Simulation summary

1. MgZn4O5 [Cm], (100)-plane biaxial strain: +1%, cell clamped out of plane: DFT (r2SCAN) calculated band gap 1.56 eV; vs lab value: Mg0.2Zn0.8O (wurtzite, P63mc): band gap 3.58 eV (film, 300 K, UV-Vis transmittance and reflectance)
2. WC-type HfS [P-6m2]: DFT-PBE volume 17.3 Å³ per atom
3. Ti2N2O [Cmc21]: DFT (r2SCAN) shear modulus (Hill average) 31.01 GPa, Young's modulus (Hill average) 83.97 GPa, Poisson's ratio (Hill average) 0.354, longitudinal speed of sound in a polycrystal 6.954 km/s, transverse speed of sound in a polycrystal 3.306 km/s
4. SrMgZnN2 [P2/c]: DFT-PBEsol electron effective mass 0.14 electron masses
5. A15 Nb3Ge, biaxial ε_∥ = -1%, (110) plane: DFT (r2SCAN) density of states within about 0.2 eV of the Fermi level 1.219 states/eV per atom, energy relative to the unstrained cell 2.278 meV/atom, mean in-plane stress, positive in tension -2.737 GPa
6. WMoO4 [Cm]: PBE+D3(BJ) lattice constant a 10.09 Å, lattice constant b 2.824 Å, lattice constant c 4.892 Å, density 8.296 g/cm³, mean distance to the nearest neighbour 2.035 Å, β of the conventional cell 99.31 °
7. GaB3P4 [Amm2], chemically ordered, Ima2: DFT (r2SCAN) (remark: doubtful: it includes the strain energy of another functional's geometry) energy relative to the P-43m order 7.538 meV/atom
8. Nb3TiO8 [Cmmm], -4.5% strain applied along the [010] axis: DFT-PBE volume 11.4 Å³ per atom
9. Sn3S5Se [P3m1], +2% strain applied along the [11-20] axis: PBE+D3(BJ) mean transverse strain -0.612 %
10. NiAs-type ScTe, biaxial ε_∥ = +1%, (0001) plane: DFT-PBEsol density of states within about 0.2 eV of the Fermi level 0.752 states/eV per atom, energy relative to the unstrained cell 1.028 meV/atom, mean in-plane stress, positive in tension 0.619 GPa
11. TiMoMn2 [Fm-3m]: PET-OMat-S (machine-learned potential) lowest optical phonon at the zone centre (negative if imaginary) 217.3 cm⁻¹
12. HFeO2 [Pmn21]: DFT-PBE (remark: doubtful: it includes the strain energy of another functional's geometry) formation energy -1.09 eV per atom; vs lab value: HFeO2 (orthorhombic): formation enthalpy -558.1 kJ/mol (298 K)
13. SrSc2TiO6 [R32]: revPBE (remark: doubtful) hole mass (harmonic mean over directions) 1.679 m_e
14. WReS4 [P-6m2]: rev-vdW-DF2 formation energy -0.67 eV per atom
15. Mo3S4Se2, sheet: GFN1-xTB (tight binding) calculated band gap 1.25 eV
16. In2Al5P2Sb5 [Cm]: DFT-PBEsol mean distance from the Al site to its 4 nearest neighbours 2.585 Å